Calculated properties

formula & space group & system & functional & volume [Å³/atom] & experiment \\
\hline
CrAgSeTe & R3m, No. 160 & -1.5% biaxial strain parallel to (0001) & MACE-MPA-0 (machine-learned potential) & 28.4 & - \\
FeMo$_2$B$_2$ & P4/mbm, No. 127 & uniaxially strained by +2% along [100] & SevenNet-0 (machine-learned potential) & 10.6 & unstrained FeMo2B2 (P4/mbm): volume 10.60 Å³/atom (diffraction) \\
Al$_4$CuRu & Cmmm, No. 65 & -1% biaxial strain parallel to (100) & SevenNet-l3i5 (machine-learned potential) & 14.0 & - \\
hexagonal BN & - & - & optB88-vdW & 9.1 & volume 9.04 Å³/atom (diffraction) \\
FeNi$_2$Co & I$\bar{4}$m2, No. 119 & - & EAM (force field) & 11.1 & - \\
ordered In$_{0.5}$Al$_{0.5}$P & R3m, No. 160 & - & GFN1-xTB (tight binding) & 23.9 & - \\
NiCl$_2$ & Fm$\bar{3}$m, No. 225 & - & vdW-DF-cx & 18.2 & NiCl2 (R-3m): volume 20.31 Å³/atom (diffraction) \\
GeO & Cmc2$_1$, No. 36 & - & rev-vdW-DF2 & 15.1 & - \\
CdHgTe2 & P3m1 & at 2 GPa & DFT-PBE & 34.9 & - \\
Ni$_2$PtFe & Pmm2, No. 25 & - & EAM (force field) & 11.7 & - \\
clinopyroxene MgGeO$_3$ & - & at p = 1.5 GPa & DFT-PBE & 11.2 & MgGeO3 (C2/c) at ambient pressure: volume 10.88 Å³/atom (293 K, diffraction) \\
Al$_2$LuLaO$_6$ & P$\bar{3}$m1, No. 164 & at p = 5 GPa & MACE-MPA-0+D3(BJ) (machine-learned potential) & 11.9 & - \\
CuLuSrS$_3$ & Cmcm, No. 63 & - & BLYP & 22.8 & volume 21.15 Å³/atom (298 K, diffraction) \\
InAlAsBi & Pmm2, No. 25 & - & DFT-PBEsol & 29.8 & - \\
YP & Fm-3m & - & MACE-MPA-0 (machine-learned potential) & 22.8 & volume 22.57 Å³/atom (diffraction) \\
TaBiSr$_2$O$_6$ & P2$_1$/c, No. 14 & - & MACE-MPA-0+D3(BJ) (machine-learned potential) & 14.8 & - \\
In$_2$GeSiO$_7$ & Cm, No. 8 & -1% biaxial strain parallel to (001) & MACE-MPA-0 (machine-learned potential) & 12.8 & - \\
Ca$_3$H$_2$I$_4$ & I4/mmm, No. 139 & at p = 1.5 GPa & DFT (r2SCAN) & 35.9 & - \\
ordered CoSn$_{0.5}$Si$_{0.5}$ & Imm2, No. 44 & -2% biaxial strain parallel to (100) & DFT-PBE & 14.5 & - \\
corundum-type In2O3 & R-3c & - & DFT-PBE & 13.2 & volume 12.61 Å³/atom (diffraction) \\
CaRb$_2$H$_2$Cl$_2$ & P4/mmm, No. 123 & - & r²SCAN+D3(BJ) & 28.2 & - \\
Sr$_2$H$_2$ClBr & P4mm, No. 99 & - & DFT-PBEsol & 19.9 & - \\
Ni$_5$PtMn$_2$ & Cmmm, No. 65 & uniaxially strained by -1% along [100] & PET-OMat-S (machine-learned potential) & 11.9 & - \\
Ruddlesden–Popper Ti$_3$La$_2$Li$_2$O$_{10}$ & - & at p = 16 GPa & DFT-PBEsol & 10.0 & - \\
PtSnS$_2$Se$_2$ & Pm, No. 6 & uniaxially strained by -1.2% along [010] & MACE-MPA-0+D3(BJ) (machine-learned potential) & 21.8 & - \\
Co$_2$RhTa & P4/mmm, No. 123 & +0.75% biaxial strain parallel to (100) & PET-OMat-S (machine-learned potential) & 13.1 & - \\
CsAlH4 & Cmc21 & - & PET-MAD-S 1.6 (machine-learned potential) & 16.4 & - \\
BaCaSn2O6 & Fm-3m & - & rigid-ion Morse (force field) & 13.5 & - \\
ZnGaInO$_4$ & R3m, No. 160 & uniaxially strained by -1.5% along [0001] & CHGNet 0.3.0 (machine-learned potential) & 12.1 & - \\
GeBi2Te4 & I-4m2 & - & DFT (LDA) & 31.9 & GeBi2Te4 (R-3m): volume 29.61 Å³/atom (diffraction) \\
2H-InCuO$_2$ & P6$_3$/mmc, No. 194 & -2.4% biaxial strain parallel to (0001) & DFT (LDA) & 12.8 & unstrained InCuO2 (R-3m): volume 13.60 Å³/atom (diffraction) \\
IrRhAl2 & P4/mmm & - & DFT (LDA) & 13.0 & - \\